CHGNet 0.3.0 (machine-learned potential) run on spinel copper cobalt sulfide finished: lowest optical phonon at the zone centre (negative if imaginary) = 93.50 cm⁻¹
PET-OMAD-S (machine-learned potential) run on ordered K0.5Li0.5CuTe in P-3m1, #164 (remark: without LO-TO splitting) finished: highest zone-center phonon = 305 cm⁻¹
r2SCAN+D3(BJ) run on HAlO2 in Cmc21, #36 finished: calculated smallest direct gap = 6.178 eV
GGA-PBE run on Ta3WMo4N4 in P4mm, #99 finished: density of states within about 0.4 eV of the Fermi level = 0.319 states/eV per atom
PBE+D4 run on ordered InAs0.8Sb0.2 in I-4m2, #119, [100], [001] shear strain component = +0.75% finished: energy relative to the unstrained cell = 0.146 meV/atom, shear stress = 0.232 GPa
GGA-PBEsol run on AlBN2 in R3m, #160, (0001) biaxial strain, ε∥ = +2%, ε⊥ = 0 (remark: doubtful) finished: hole mass (harmonic mean over directions) = 0.654 m_e
SevenNet-0+D3(BJ) (machine-learned potential) run on Mg4CdZnO6 in P2/m finished: lowest optical phonon at the zone centre (negative if imaginary) = 113.6 cm⁻¹
GGA-PBEsol run on RuCoNiAl in F-43m, #216 finished: volume = 11.8 Å³ per atom
r2SCAN+D3(BJ) run on β-K2Hg3Ge2S8 (remark: doubtful: it includes the strain energy of another functional's geometry) finished: formation energy = -0.69 eV per atom
rev-vdW-DF2 run on CdI2-type platinum(IV) selenide, +0.5% isotropic strain within the (0001) plane finished: density of states within about 0.2 eV of the Fermi level = 0.248 states/eV per atom, mean Fermi velocity = 4.443 10⁵ m/s, energy relative to the unstrained cell = 0.561 meV/atom, mean in-plane stress, positive in tension = 0.872 GPa
GGA-PBE run on CsKNO8I in I-4m2 finished: lattice constant a = 5.835 Å, lattice constant c = 13.78 Å, density = 3.121 g/cm³, mean distance to the nearest neighbour = 1.818 Å, shortest distance from Cs to its first shell of neighbours = 3.221 Å, longest distance from Cs to its first shell of neighbours = 3.398 Å
GGA-PBE run on InAl2P3 in Pmm2, #25, -2.4% isotropic strain within the (010) plane finished: lattice constant a = 3.896 Å, lattice constant b = 12.19 Å, lattice constant c = 5.511 Å, density = 3.320 g/cm³, mean distance to the nearest neighbour = 2.390 Å, shortest distance from Al to its first shell of neighbours = 2.347 Å
PET-OMat-S+D3(BJ) (machine-learned potential) run on MoSSe in P3m1, #156 finished: volume = 18.5 Å³ per atom
r²SCAN run on NbOsO4 in Cmmm, #65, +1% strain applied along the [100] axis finished: volume = 11.3 Å³ per atom
PBE+U run on Eu2Ag3TaN4 in C2/c, #15 finished: formation energy = -0.51 eV per atom
GGA-PBE run on TiVO4 in I-4m2, +1% uniaxial strain along [001], other dimensions held finished: magnetic moment = 0.17 μB per atom
LDA+U run on CdSnO2 in P4mm, #99, in the MgSnO2 lattice finished: electron effective mass = 0.32 electron masses
GGA-PBE run on Ag5CuIn2 in Pmm2, #25 finished: longest distance from In to its first shell of neighbours = 3.030 Å
PET-MAD-S 1.6 (machine-learned potential) run on Li3Ga2 in R-3m, #166 finished: volume = 15.0 Å³ per atom; vs measured: volume = 15.30 Å³/atom (diffraction)
PBE+D3(BJ) run on 3R-WSe2 in R3m, at 2 GPa finished: calculated smallest direct gap = 1.736 eV; vs measured: WSe2 (P63/mmc): smallest direct gap = 1.69 eV (as the energy of the A exciton, extrapolated to 0 K, by reflectance contrast spectroscopy, on a flake 20 nm thick)
r²SCAN run on rock-salt neodymium monoselenide finished: volume = 27.2 Å³ per atom; vs measured: volume = 25.40 Å³/atom (diffraction)
GGA-PBE run on Co2ZrSnH6 in Amm2, #38, magnetic moments reversed on every other (100) plane finished: density of states within about 0.2 eV of the Fermi level = 0.464 states/eV per atom, spin polarisation near the Fermi level = -4.55 %, energy relative to the ferromagnetic start = -0.03 meV per Co atom
GGA-PBEsol run on ilmenite TiFeO3 in R-3, #148 finished: density = 4.981 g/cm³, mean distance to the nearest neighbour = 1.921 Å, lattice constant a = 5.024 Å, lattice constant c = 13.88 Å, shortest distance from Fe to another atom = 2.027 Å; vs measured: density = 4.72 g/cm³, a = 5.08, c = 14.04 Å
r²SCAN run on ordered Hf0.125Zr0.75Ti0.125N in P2/m, #10, -1.5% strain applied along the [010] axis finished: density of states within about 0.4 eV of the Fermi level = 0.323 states/eV per atom, energy relative to the unstrained cell = 3.227 meV/atom, uniaxial stress, positive in tension = -5.853 GPa